First-principles data

Crystal	Space group	System	Functional	Result	measured
defect pyrochlore silver metaantimonate	-	-	r²SCAN	formation energy -1.14 eV/atom	-
tetragonal Rh2VSn	I4/mmm	-	PET-OMATPES (a learned potential that was trained on r2SCAN), at its own relaxed structure and not DFT's	volume 15.2 Å³/atom	volume = 15.04 Å³/atom (diffraction)
tetragonal CsAuBr3 perovskite	-	structure relaxed with r2SCAN+rVV10	CAM-B3LYP	calculated band gap 2.80 eV	optical gap = 1.6 eV (distorted perovskite, optical reflectivity)
tetragonal Li2PbGeS4	I-42m	-	rVV10	calculated least direct gap 2.20 eV	-
vacancy-ordered double perovskite cesium hexaiodotellurate(IV)	-	-	r2SCANh	calculated least direct gap 2.30 eV	-
cubic yttrium(III) oxide	Ia-3	-	revPBE+D3	formation energy -3.58 eV/atom	formation enthalpy = -1905.3 kJ/mol (298 K)
full-Heusler Co2TiSn	-	-	r²SCAN	lattice constant a 6.057 Å	a = 6.077 Å (Heusler)
L12 Mn3Ir	Pm-3m	-	PBE	net magnetic moment 0.37 μB/atom	-